First-principles data

[r2SCAN] Ba2LaCu2AuO7 (Pmmm): maximum local moment m_max = 0.47 μB, magnetisation μ_0M = 0.00 T, magnitude of the spin polarization at the Fermi level = 0.0 %, lowest energy among non-FM spin configurations, referenced to FM = -42 meV per magnetic atom
[r2SCAN] barium zirconium borate (C2/c): atomic volume = 12.1 A^3/atom; vs measured: BaZr(BO3)2 (R3c): volume = 13.07 Å³/atom (diffraction)
[r²SCAN+rVV10] KTlCl2 (R-3m): magnetic moment = 0.00 μ_B/atom
[PBE] Heusler Co2FeGe (Fm-3m): density ρ = 8.66 g/cc, energy relative to the most stable decomposition products = -17 meV atom⁻¹, cohesion energy = 4.83 eV atom⁻¹, density of states at the Fermi energy = 0.70 per eV per atom
[r²SCAN+U] LuMoI₂Cl₄ (Pmma): calculated smallest direct band-gap energy E_g,dir = 2.57 eV
[r2SCAN] CsCrO2 (I-4): atomic volume = 18.1 A^3/atom
[PBE] TaIr (Cmcm): magnetic moment = 0.00 μ_B/atom
[G0W0@r²SCAN] CaH(NH₂) (P2₁2₁2₁): smallest direct quasiparticle gap from G0W0 on top of r2SCAN = 5.82 eV, E_g,dir − E_g (G0W0 on r2SCAN) = 0.02 eV
[r²SCAN+D4] P₂H₉Cl₇ (P1): density ρ = 1.58 g/cc, energy relative to the most stable decomposition products = 19 meV atom⁻¹
[r2SCAN] Rb2Cd2O3 (P21/c): r2SCAN-calculated ε_inf = 4.25
[r²SCAN+U] Fe5Ti3O12 (P1): formation energy from the elements = -2.36 eV atom⁻¹
[r2SCAN] V₂SiB₂ (P6₃/mmc): formation energy from the elements = -0.67 eV atom⁻¹
[PBEsol against the same mixture] RbLuHfO₄ (Pmc2₁), compare: mixture: PBEsol decomposition energy ΔE_decomp (compound minus competing-phase mixture) = 30 meV atom⁻¹
[HSE06] Rb2SiF6 (Fm-3m): calculated band-gap energy = 9.80 eV
[r²SCANh] NaLi₃O₂ (Ibam): magnetic moment = 0.00 μ_B/atom
[PBE] millerite (nickel(II) sulfide): density ρ = 5.44 g/cc, energy relative to the most stable decomposition products = 9 meV atom⁻¹, cohesion energy = 4.28 eV atom⁻¹, density of states at the Fermi energy = 0.51 per eV per atom; vs measured: density = 5.5 g/cm³ (millerite, specific gravity), cohesive energy = 4.12 eV per atom (millerite)
[r²SCAN+rVV10] CsSn₂Cl₅ (I4/mcm): density ρ = 3.79 g/cc, energy relative to the most stable decomposition products = -12 meV atom⁻¹, cohesion energy = 3.33 eV atom⁻¹
[r²SCAN+U] La₂NiFeO₆ (C2/m) (remark: the magnetic order is undecided): maximum local moment m_max = 3.73 μB, magnetisation μ_0M = 0.59 T, magnitude of the spin polarization at the Fermi level = 100 %, lowest energy among non-FM spin configurations, referenced to FM = 4 meV per magnetic atom
[r²SCAN+rVV10] magnesium indium selenide (I4̄2m): energy relative to the most stable decomposition products = 13 meV atom⁻¹
[r²SCAN+rVV10] TlAlTe2 (P21/c): formation energy from the elements = -0.50 eV atom⁻¹
[r²SCAN+rVV10] CsYS₂ (R3̄m): formation energy from the elements = -2.18 eV atom⁻¹
[r²SCAN+rVV10] H4P2O7 (P1), no spin: formation energy from the elements = -1.71 eV atom⁻¹; vs measured: H4P2O7 (phase not stated): formation enthalpy = -538 kcal/mol (relative to white phosphorus)
[r2SCAN] CuSnVS₄ (Imma): magnetic moment = 0.00 μ_B/atom
[r²SCAN+rVV10] Na₃CrO₄ (I4̄2m) (remark: the magnetic order is undecided): maximum local moment m_max = 0.76 μB, magnetisation μ_0M = 0.10 T, lowest energy among non-FM spin configurations, referenced to FM = 0.0 meV per magnetic atom